{"compound": "NaTl-type LiCd", "space_group": "Fd-3m", "method": "rVV10", "elastic constant C44 [GPa]": 29.52, "Poisson's ratio (Hill average)": 0.336}
{"compound": "fcc aluminum", "method": "GGA-PBEsol", "elastic constant C44 [GPa]": 37.89, "Poisson's ratio (Hill average)": 0.321, "longitudinal speed of sound in a polycrystal [km/s]": 6.801, "transverse speed of sound in a polycrystal [km/s]": 3.495, "elastic Debye temperature [K]": 460.7, "measured": "C44 = 28 GPa (single crystal, 300 K), Poisson's ratio = 0.33 (fcc), longitudinal speed of sound = 6.26 km/s (293 K, isotropic solid), transverse speed of sound = 3.08 km/s (polycrystal, 293 K), Debye temperature = 398 K (representative value)"}
{"compound": "Rh3Ge", "space_group": "Pm-3m", "method": "LDA", "elastic constant C44 [GPa]": 126.7, "Poisson's ratio (Hill average)": 0.374, "longitudinal speed of sound in a polycrystal [km/s]": 5.592, "transverse speed of sound in a polycrystal [km/s]": 2.506, "elastic Debye temperature [K]": 354.1}
{"compound": "Ti₃Mo₃Al₂C₄", "space_group": "P3̄m1", "method": "SevenNet-l3i5 (machine-learned potential)", "elastic constant C44 [GPa]": 78.40}
{"compound": "Mg3SSe2", "space_group": "P3m1", "method": "SevenNet-0 (machine-learned potential)", "elastic constant C44 [GPa]": 14.19, "Poisson's ratio (Hill average)": 0.339, "longitudinal speed of sound in a polycrystal [km/s]": 5.009, "transverse speed of sound in a polycrystal [km/s]": 2.470, "elastic Debye temperature [K]": 279.9}
{"compound": "Co₂FeMg", "space_group": "P4/mmm", "method": "MACE-MPA-0 (machine-learned potential)", "elastic constant C44 [GPa]": 93.26, "Poisson's ratio (Hill average)": 0.270, "longitudinal speed of sound in a polycrystal [km/s]": 5.847, "transverse speed of sound in a polycrystal [km/s]": 3.280, "elastic Debye temperature [K]": 465.5}
{"compound": "PbGe₂Se₃", "space_group": "P3̄m1", "method": "GGA-PBE", "elastic constant C44 [GPa]": 51.85, "Poisson's ratio (Hill average)": 0.212, "longitudinal speed of sound in a polycrystal [km/s]": 3.940, "transverse speed of sound in a polycrystal [km/s]": 2.383, "elastic Debye temperature [K]": 268.1}
{"compound": "Ti₃Co₃Ge₂Si", "space_group": "P6̄2m", "method": "MACE-MPA-0 (machine-learned potential)", "elastic constant C44 [GPa]": 109.3}
{"compound": "Al₃PAs₂", "space_group": "I4̄m2", "system": "lattice fixed to that of Ga₃PAs₂", "method": "SevenNet-l3i5 (machine-learned potential)", "elastic constant C44 [GPa]": 45.57, "Poisson's ratio (Hill average)": 0.292, "longitudinal speed of sound in a polycrystal [km/s]": 6.063, "transverse speed of sound in a polycrystal [km/s]": 3.287, "elastic Debye temperature [K]": 386.0}
{"compound": "rock-salt lanthanum monoselenide", "method": "r²SCAN", "elastic constant C44 [GPa]": 17.67, "Poisson's ratio (Hill average)": 0.299, "longitudinal speed of sound in a polycrystal [km/s]": 4.327, "transverse speed of sound in a polycrystal [km/s]": 2.315, "elastic Debye temperature [K]": 252.2, "measured": "Debye temperature = 231 K (calorimetric, low-temperature specific heat)"}
{"compound": "niobium arsenide (NbAs)", "space_group": "I4₁md", "method": "PET-OMat-S (machine-learned potential)", "elastic constant C44 [GPa]": 92.92, "Poisson's ratio (Hill average)": 0.272, "longitudinal speed of sound in a polycrystal [km/s]": 5.950, "transverse speed of sound in a polycrystal [km/s]": 3.328, "elastic Debye temperature [K]": 421.9, "measured": "Debye temperature = 450 K (Weyl semimetal phase, single crystal, calorimetric, thermal relaxation calorimetry)"}
{"compound": "fcc titanium", "method": "GGA-PBE", "elastic constant C44 [GPa]": 57.06}
{"compound": "HfPtS₄", "space_group": "P3m1", "method": "PET-OMat-S+D3(BJ) (machine-learned potential)", "elastic constant C44 [GPa]": 11.82, "Poisson's ratio (Hill average)": 0.245}
{"compound": "Mg₄SSeTe₂", "space_group": "P3m1", "method": "MACE-MPA-0 (machine-learned potential)", "elastic constant C44 [GPa]": 12.77, "Poisson's ratio (Hill average)": 0.348, "longitudinal speed of sound in a polycrystal [km/s]": 4.434, "transverse speed of sound in a polycrystal [km/s]": 2.139, "elastic Debye temperature [K]": 231.2}
{"compound": "CoPdPt", "space_group": "P3m1", "method": "EAM (force field)", "elastic constant C44 [GPa]": 61.69, "Poisson's ratio (Hill average)": 0.366, "longitudinal speed of sound in a polycrystal [km/s]": 4.768, "transverse speed of sound in a polycrystal [km/s]": 2.190, "elastic Debye temperature [K]": 307.5}
{"compound": "NbAlMo", "space_group": "P3m1", "method": "MACE-MPA-0 (machine-learned potential)", "elastic constant C44 [GPa]": 43.61, "Poisson's ratio (Hill average)": 0.367, "longitudinal speed of sound in a polycrystal [km/s]": 6.001, "transverse speed of sound in a polycrystal [km/s]": 2.749, "elastic Debye temperature [K]": 363.9}